Calculated properties

| compound | space group | case | method | remark | result | expt. |
|---|---|---|---|---|---|---|
| NdCsS2 | P6_3/mmc, hexagonal | at 1 GPa | SOGGA | - | net spin moment 0.75 μB/atom | - |
| In2NiAgAu2 | C2, monoclinic | ε_biax = +1% in the (010) plane | PET-OMat-S (machine-learned potential) | - | mean atomic volume 19.0 Å^3/atom | - |
| NaScS2 | R3m | - | DFT (r2SCAN) | - | hole effective mass (harmonic mean over directions) 0.536 m_e | - |
| Pb5CdSe6 | C2/m | - | DFT (r2SCAN) | - | mean atomic volume 28.4 Å^3/atom | - |
| Ir2B | Pnnm, orthorhombic | - | RPA@r2SCAN | doubtful: it includes the strain energy of another functional's geometry | formation energy from the elements 0.00 eV per atom | - |
| HOF | P2_12_12_1, orthorhombic | at 2 GPa | rVV10 | - | calculated E_gap 3.07 eV | - |
| W3Nb | Fm-3m, cubic | - | vdW-DF2 | - | mean atomic volume 17.4 Å^3/atom | - |
| Cu4LaCa | Imm2, orthorhombic | - | hybrid DFT (HSE06) | - | formation energy from the elements -0.15 eV per atom | - |
| CsAlS2 | C2/c | - | DFT-PBEsol | - | mean atomic volume 30.0 Å^3/atom | - |
| BiSnCu | F-43m, cubic | at 3 GPa | PET-OMAD-S (machine-learned potential) | - | min. optical phonon freq. at Γ (imag. as negative) 98.51 cm-1 | - |
| RhNbBaAs2 | I-4m2, tetragonal | - | MACE-MPA-0 (machine-learned potential) | - | C44 26.32 GPa; VRH Poisson's ratio 0.350; longitudinal wave velocity of the polycrystalline aggregate 4.111 km/s; polycrystalline shear wave velocity 1.976 km/s; Debye temperature from elastic constants 231.3 K | - |
| CrBa2TeO6 | Fm-3m, cubic | - | DFT (r2SCAN) | - | net spin moment 0.38 μB/atom | - |
| MgCaCs2I2Br4 | I4/mmm, tetragonal | - | DFT (r2SCAN) | without LO-TO splitting | highest phonon wavenumber at q = 0 (without LO–TO splitting) 224 cm-1 | - |
| Gd2AsO2 | I4/mmm, tetragonal | - | r2SCAN+SOC | - | average DOS within approximately ±0.2 eV of the Fermi level 0.165 states/eV per atom; maximum site-projected spin moment 6.728 Bohr magnetons; magnitude of the largest atomic orbital magnetic moment 0.003 Bohr magnetons | - |
| LiAg2NbSe2S2 | P2 | - | LAK | - | mean atomic volume 30.1 Å^3/atom | - |
| orthorhombic InYO3 | - | ε_biax = -0.8% in the (010) plane | DFT-PBEsol | - | mean atomic volume 12.8 Å^3/atom | unstrained InYO3 (P63cm): volume = 13.86 Å³/atom (diffraction) |